Simulation summary

| Crystal | Space group | Case | Method | Remark | Result | experiment |
|---|---|---|---|---|---|---|
| cesium niobium vanadium sulfide Cs2NbVS4 | No. 187 | - | SevenNet-0 (machine-learned potential) | - | average volume per atom 22.5 Å³ per atom | - |
| K2Ag3Br5 | C2/m | - | r²SCAN | - | theoretical Eg^dir 2.537 eV | - |
| Ru2PtGa3 intermetallic | No. 123 | - | r²SCAN | - | E_form -0.46 eV/atom | - |
| stannite CdCu2GeTe4 | - | - | HSE06 | - | average volume per atom 28.9 Å³ per atom | - |
| ordered Hg0.4Zn0.6S0.4Se0.6 | No. 44 | - | TASK | - | theoretical bandgap 1.16 eV | - |
| Ag6Ge2O7 | No. 4 | - | HISS | - | theoretical Eg^dir 2.140 eV | - |
| KClF6 | R-3m | +1.6% biaxial strain in the (11-20) plane | SCAN | doubtful | CBM effective mass 2.09 m₀ | - |
| Au5Co | Cmmm | no spin | PBEsol | - | average volume per atom 15.9 Å³ per atom | - |
| MgZrPdHg intermetallic | No. 216 | - | HSE06 | - | theoretical bandgap 0.00 eV | - |
| barium cobalt copper nitride Ba2CoCuN | No. 123 | - | r²SCAN | - | E_form -0.24 eV/atom | - |
| Ta8Pt intermetallic | No. 139 | - | EAM (force field) | - | average volume per atom 17.9 Å³ per atom | - |
| Ni5In2Bi intermetallic | No. 139 | - | TASK | - | theoretical bandgap 0.00 eV | - |
| zirconium indium silicide Zr6InSi | No. 187 | - | PBEsol | - | theoretical bandgap 0.00 eV | - |
| uranium silicide USi3 | No. 221 | +1% biaxial strain in the (001) plane | LDA+SOC | - | D(E) averaged from about 0.2 eV below to about 0.2 eV above EF 0.895 states/eV per atom; avg. Fermi velocity vF 3.635 10⁵ m/s; strain-induced change in total energy 2.812 meV per atom; mean in-plane stress σ∥ (positive = tensile) 2.799 GPa | - |
| Au3Ag6In2 | C2/m | - | MACE-MPA-0 (machine-learned potential) | - | average volume per atom 18.7 Å³ per atom | - |
| CaAuGa6 | P4/mmm | at 5 GPa | PBEsol | - | average volume per atom 18.0 Å³ per atom | - |
| beta-Li3PO4 | No. 31 | -3% uniaxial strain along [100], other dimensions held | LDA | - | theoretical Eg^dir 6.159 eV | unstrained Li3PO4 (Pnma): optical gap = 8.16 eV (single crystal, 293 K, optical absorption edge at K = 100 cm-1) |
| InBaSiF | No. 129 | - | r²SCAN | - | ρ_calc 5.207 g/cc; average nearest-neighbour interatomic distance 2.717 Å; lattice parameter a 4.435 Å; lattice constant c 9.701 Å; average In-site bond length (4 nearest neighbors) 2.780 Å | - |
| ordered Cd0.2Hg0.6Mg0.2Se | No. 44 | - | PET-MAD-S 1.6 (machine-learned potential) | - | arithmetic mean of the Voigt and Reuss shear moduli 14.00 GPa; Hill-averaged Young's modulus 38.19 GPa; ν (Hill average) 0.364; longitudinal wave speed cL in a polycrystal 3.167 km s⁻¹; S-wave velocity of the polycrystalline material 1.466 km s⁻¹; θD^el 160.2 K | - |
| NbSn2PtTe7Se | Pm | -0.75% uniaxial strain along [001] | PBEsol | - | average volume per atom 27.9 Å³ per atom | - |
| CaAl2 intermetallic | No. 166 | on the lattice of CaSn2 | AM05 | - | D(E) averaged from about 0.2 eV below to about 0.2 eV above EF 1.007 states/eV per atom; avg. Fermi velocity vF 4.044 10⁵ m/s | - |
| Sr2Sc2O5 | P4/mmm | -2% uniaxial strain along [100] | PBEsol | - | strain-induced change in total energy 0.188 meV per atom; axial stress under uniaxial loading (tensile positive) -0.239 GPa | - |
| USbBi | No. 129 | - | PET-OMat-S (machine-learned potential) | - | average volume per atom 28.7 Å³ per atom | - |
| PbSiO3 | No. 59 | - | r²SCAN+rVV10 | - | ρ_calc 6.822 g/cc; average nearest-neighbour interatomic distance 1.723 Å; lattice parameter a 4.863 Å; length of lattice vector b 5.540 Å; lattice constant c 5.119 Å; average Si-site bond length (3 nearest neighbors) 1.580 Å | PbSiO3 (phase not stated): density = 6.49 g/cm³ (given as specific gravity) |